Formula  Symmetry  System  Method  Remark  E_f [eV atom⁻¹]  experiment
In3PAsBi  Imm2  -  DFT-PBE  doubtful: it includes the strain energy of another functional's geometry  -0.11  -
HfZrTi4N6  C2/m, #12  -  SevenNet-0 (machine-learned potential)  -  -1.75  -
Pb4C3Ge  P3m1  -  DFT (r2SCAN)  doubtful: it includes the strain energy of another functional's geometry  1.22  -
CuCo5Te8  F-43m  -  DFT-PBEsol  -  -0.21  -
GdCo2Sn4  Pnma, #62  -  PBE+U  -  -0.28  -
ordered Ti0.5Zr0.5O2  Cmmm, #65  -  DFT (LDA)  doubtful: it includes the strain energy of another functional's geometry  -3.55  ZrTiO4 (alloy, Pbcn): formation enthalpy -2024 kJ/mol (298.15 K, oxide-melt solution calorimetry)
ScTaInC  P-6m2, #187  P-6m2-type order, 0% pairs of dissimilar atoms  SCAN  doubtful: it includes the strain energy of another functional's geometry  -0.55  -
K6ZnTe4  P6_3mc, #186  -  DFT-PBE  -  -0.96  -
CoRu  Pm-3m, #221  -  DFT-PBEsol  -  0.35  -
SnBiInTe4  -  sheet  DFT-PBE  -  -0.25  -
Eu2MoB2  Pnma, #62  -  PBE+U  -  0.49  -
NaGd4MnO8  Cmmm, #65  -  PBE+U  -  -3.08  -
FeCoNi2  F-43m  -  DFT-PBE  -  0.03  -
InGa3Al2P6  P3m1  -  MACE-MPA-0 (machine-learned potential)  -  -0.44  -
brownmillerite Sr2In2O5  Ima2, #46  -  PBEsol+D3(BJ)  -  -2.34  -
HfV2WN2  P4mm, #99  -  PET-OMat-S (machine-learned potential)  -  -0.75  -